First-principles data

1. WV7N8 in P-3m1: DFT-PBE density of states N(E) averaged over approximately EF ± 0.4 eV 0.415 states/eV per atom
2. Mn3SnN in R-3m, +2.4% equibiaxial strain in (0001), other strain components zero: optB88-vdW density of states N(E) averaged over approximately EF ± 0.4 eV 0.700 states/eV per atom, maximum spin magnetic moment on a single atom 2.721 μ_B [expt.: unstrained Mn3SnN (Pm-3m): ordered moment 2.5 μB (powder, for Mn, 250 K, neutron diffraction)]
3. W3HfS8 in P-6m2: DFT-PBEsol density of states N(E) averaged over approximately EF ± 0.4 eV 0.105 states/eV per atom
4. NbW3S8 in Pmm2, using the NbW3Se8 cell parameters: DFT (r2SCAN) (remark: doubtful) density of states N(E) averaged over approximately EF ± 0.4 eV 0.209 states/eV per atom
5. In2Al4N5P in P3m1, +1% equibiaxial strain in (0001), other strain components zero: DFT-PBEsol density of states N(E) averaged over approximately EF ± 0.4 eV 0.043 states/eV per atom, strain energy 2.534 meV atom⁻¹, average in-plane normal stress (+ tensile, − compressive) 3.124 GPa
6. Ta2WMoS8 in Pmm2: r2SCAN+rVV10 density of states N(E) averaged over approximately EF ± 0.4 eV 0.374 states/eV per atom
7. Nb4AsP3 in C2: DFT-PBEsol density of states N(E) averaged over approximately EF ± 0.4 eV 0.279 states/eV per atom
8. MgNiCr4O8 in F-43m: SCAN density of states N(E) averaged over approximately EF ± 0.4 eV 0.292 states/eV per atom, spin polarization near EF -69.35 %, maximum spin magnetic moment on a single atom 2.851 μ_B
9. Nb3CS2 in P-3m1, under 12 GPa: PW91 density of states N(E) averaged over approximately EF ± 0.4 eV 0.650 states/eV per atom
10. kagome LuMn6Sn6 in P6/mmm, moments aligned ferromagnetically: DFT-PBEsol density of states N(E) averaged over approximately EF ± 0.4 eV 0.593 states/eV per atom, spin polarization near EF -15.72 %, maximum spin magnetic moment on a single atom 2.311 μ_B [expt.: LuMn6Sn6 (P6/mmm): ordered moment 2.15 μB (for Mn, 2 K, neutron diffraction)]
11. TaSiC2 in P3m1, P3m1-ordered, unlike-pair fraction 38%: DFT-PBE density of states N(E) averaged over approximately EF ± 0.4 eV 0.324 states/eV per atom, E − E(P3m1 order, 25% unlike pairs) 49.92 meV atom⁻¹
12. V5B2Si in I4/mcm, under uniaxial strain of -1.2% in the [100] direction: r2SCAN+rVV10 density of states N(E) averaged over approximately EF ± 0.4 eV 0.423 states/eV per atom
13. Ni5Te8 in P-3m1, +1.6% biaxial strain in the (11-20) plane: DFT-PBE density of states N(E) averaged over approximately EF ± 0.4 eV 0.616 states/eV per atom, strain energy 3.187 meV atom⁻¹, average in-plane normal stress (+ tensile, − compressive) 1.474 GPa
14. Cu3Se2Te in P3m1, -1% biaxial strain in the (0001) plane: DFT-PBEsol density of states N(E) averaged over approximately EF ± 0.4 eV 0.353 states/eV per atom, strain energy 1.872 meV atom⁻¹, average in-plane normal stress (+ tensile, − compressive) -1.406 GPa
15. As2GaN3 in P3m1: DFT (LDA) density of states N(E) averaged over approximately EF ± 0.4 eV 0.146 states/eV per atom
16. TaWMo2Se8 in P-6m2: rVV10 density of states N(E) averaged over approximately EF ± 0.4 eV 0.200 states/eV per atom
17. Ta5VC3N3 in Imm2: DFT-PBE density of states N(E) averaged over approximately EF ± 0.4 eV 0.335 states/eV per atom
18. GdSn3 in P4/mmm: DFT (r2SCAN) density of states N(E) averaged over approximately EF ± 0.4 eV 0.490 states/eV per atom, maximum spin magnetic moment on a single atom 6.832 μ_B
19. CaMg14Nb in P-6m2, -0.8% (0001) biaxial strain: DFT-PBE density of states N(E) averaged over approximately EF ± 0.4 eV 0.615 states/eV per atom
20. ZnFeNiO4 in Imma, +0.5% (100) biaxial strain: DFT-PBE density of states N(E) averaged over approximately EF ± 0.4 eV 0.437 states/eV per atom, maximum spin magnetic moment on a single atom 1.308 μ_B, strain energy 0.394 meV atom⁻¹, average in-plane normal stress (+ tensile, − compressive) 1.329 GPa
21. PbSi5 in P2/m: PW91 density of states N(E) averaged over approximately EF ± 0.4 eV 0.095 states/eV per atom
22. NbW2MoSe8 in Imm2, under 1.5 GPa: DFT (LDA) (remark: doubtful) density of states N(E) averaged over approximately EF ± 0.4 eV 0.273 states/eV per atom
23. Cd6SeTe5 in P2/m: DFT (r2SCAN) (remark: doubtful) density of states N(E) averaged over approximately EF ± 0.4 eV 0.207 states/eV per atom
24. TaNbC2 in Cm, under uniaxial strain of -1.5% in the [100] direction: DFT-PBE density of states N(E) averaged over approximately EF ± 0.4 eV 0.334 states/eV per atom, strain energy 3.682 meV atom⁻¹, uniaxial stress (tension positive) -6.955 GPa
25. Hf3Zr5N8 in P-6m2, P-6m2 order with 38% unlike pairs: DFT (r2SCAN) density of states N(E) averaged over approximately EF ± 0.4 eV 0.243 states/eV per atom, energy difference ΔE with respect to the P3m1 ordered configuration -0.781 meV atom⁻¹
26. SbB2As3 in P-6m2: DFT (LDA) density of states N(E) averaged over approximately EF ± 0.4 eV 0.177 states/eV per atom
27. Nb7Ni6 in R-3m: DFT-PBEsol density of states N(E) averaged over approximately EF ± 0.4 eV 1.001 states/eV per atom
28. Au9HgSn2 in C2, +3% (001) biaxial strain: DFT-PBE density of states N(E) averaged over approximately EF ± 0.4 eV 0.313 states/eV per atom, strain energy 7.468 meV atom⁻¹, average in-plane normal stress (+ tensile, − compressive) 1.768 GPa
29. Fe in P4132: DFT-PBEsol density of states N(E) averaged over approximately EF ± 0.4 eV 1.733 states/eV per atom, spin polarization near EF 9.75 %, maximum spin magnetic moment on a single atom 2.246 μ_B [expt.: Fe (γ (fcc), Fm-3m): ordered moment 0.7 μB (for Fe, approximate, metastable γ-Fe at low temperature)]
30. CoZnO2 in Cm: DFT-PBEsol (remark: doubtful) density of states N(E) averaged over approximately EF ± 0.4 eV 0.449 states/eV per atom
31. Sr2Cu3O4Br2 in I4/mmm: DFT-PBEsol (remark: doubtful) density of states N(E) averaged over approximately EF ± 0.4 eV 0.250 states/eV per atom
32. OsFe3B8 in Amm2: DFT (LDA) density of states N(E) averaged over approximately EF ± 0.4 eV 0.338 states/eV per atom